Within DFT (r2SCAN), the zinc zirconium niobium oxide ZnZrNb₂O₈ in P2, no. 3 is found to have a ΔH_f of -2.90 eV/atom.
Within r2SCAN+rVV10, Tl2CN2 in P-1 is found to have a ΔH_f of 0.06 eV/atom.
the barium calcium phosphide Ba₂CaP₂ in Ibam, no. 72 was studied in r2SCAN+rVV10, where its ΔH_f equals -1.28 eV/atom.
HfPS in Immm, no. 71 was studied in r2SCAN+rVV10, where its ΔH_f equals -1.46 eV/atom.
the silver tin selenide Ag₄SnSe₅ in I4/m, no. 87 was studied in DFT (r2SCAN), where its ΔH_f equals -0.19 eV/atom.
the silver tungsten selenide AgW₇Se₁₆ in Cm, no. 8 was studied in r2SCAN+rVV10, where its ΔH_f equals -0.41 eV/atom.
In experiments on Li2ZrO3 (C2/c), the formation enthalpy is -1760.2 kJ/mol, or -3.0405 eV/atom (298.15 K). Within r2SCAN0, monoclinic Li₂ZrO₃ is found to have a ΔH_f of -3.01 eV/atom.
the scandium nickel arsenide Sc₂NiAs in Amm2, no. 38 was studied in r2SCAN+rVV10, where its ΔH_f equals -1.00 eV/atom.
the titanium tungsten sulfide TiW₇S₁₆ in R3m, no. 160 was studied in HSE06+D3, where its ΔH_f equals -0.93 eV/atom.
Within r2SCAN+rVV10, the iron germanide Fe₇Ge₃ in R3̄m, no. 166 is found to have a ΔH_f of 0.00 eV/atom.
Measurements on V3O5 (P2/c) find a formation enthalpy of -1933 kJ/mol (298 K). Within r2SCANh, the vanadium oxide V₃O₅ in P2/c, no. 13 is found to have a ΔH_f of -2.81 eV/atom.
Within r2SCAN+rVV10, ThIr3Si2 in P6/mmm is found to have a ΔH_f of -0.99 eV/atom.
wurtz-stannite Li₂CdSnS₄ was studied in DFT (r2SCAN), where its ΔH_f equals -1.01 eV/atom.
Within r2SCAN+rVV10, Ba3In2 in C2/c is found to have a ΔH_f of -0.51 eV/atom.
NpRhGa5 in P4/mmm was studied in r2SCAN+rVV10, where its ΔH_f equals -0.56 eV/atom.
Within DFT (r2SCAN), BaSnTeO₆ in P312, no. 149 is found to have a ΔH_f of -1.96 eV/atom.
the potassium sodium antimonide KNa₂Sb in Fm3̄m, no. 225 was studied in DFT (r2SCAN), where its ΔH_f equals -0.59 eV/atom.
Within r2SCANh, Mg15NiS16 in Im-3m is found to have a ΔH_f of -1.63 eV/atom.
LaB2C2 in P4/mbm (no spin) was studied in DFT (r2SCAN), where its ΔH_f equals -0.53 eV/atom.
the lanthanum bismuth telluride La₄Bi₂Te in I4/mmm, no. 139 was studied in r2SCAN+rVV10, where its ΔH_f equals -1.30 eV/atom.
LiRhBi in P4/nmm was studied in DFT (r2SCAN), where its ΔH_f equals -0.41 eV/atom.
the cobalt niobium sulfide CoNb₃S₆ in P6₃22, no. 182 was studied in DFT (r2SCAN), where its ΔH_f equals -1.20 eV/atom.
pyrochlore Pr₂Sn₂O₇ was studied in hybrid DFT (HSE06), where its ΔH_f equals -2.58 eV/atom.
Within DFT (r2SCAN), KBaPS4 in Pnma is found to have a ΔH_f of -1.40 eV/atom.
Experimentally, Al2Se3 (Cc) has a formation enthalpy of -569 kJ/mol (298 K, thermochemical tables). Within DFT (r2SCAN), the aluminum selenide Al₂Se₃ in Cc, no. 9 is found to have a ΔH_f of -1.01 eV/atom.
the iron zinc germanide Fe₄₇ZnGe₁₆ in I4/mmm, no. 139 was studied in DFT (r2SCAN), where its ΔH_f equals -0.07 eV/atom.
Within DFT (r2SCAN), Er₅GeS₄ in I4/m, no. 87 is found to have a ΔH_f of -2.06 eV/atom.
When ZrCl3 (phase not stated) is measured, the formation enthalpy is -179 kcal/mol (single crystal, 298.15 K). Within r2SCAN+rVV10, the zirconium chloride ZrCl₃ in C2/m, no. 12 is found to have a ΔH_f of -2.11 eV/atom.
Cu2CdGeTeS3 in Cm was studied in hybrid DFT (HSE06), where its ΔH_f equals -0.45 eV/atom.
Within DFT (r2SCAN), intermetallic Y₃Cu₁₁ in Immm, no. 71 is found to have a ΔH_f of -0.18 eV/atom.
Experiment gives La2S3 (Pnma) a formation enthalpy of -1184 kJ/mol. Within r2SCAN+rVV10, alpha-La₂S₃ is found to have a ΔH_f of -2.54 eV/atom.
Within r2SCAN+rVV10, NiZr2Te4 in P-3m1 is found to have a ΔH_f of -0.78 eV/atom.